Formula	Space group	experiment	Method	Mean atomic volume [Å³ per atom]
rock-salt lanthanum monosulfide	Fm-3m	volume 25.08 Å³/atom (diffraction)	MACE-MPA-0 (machine-learned potential)	25.4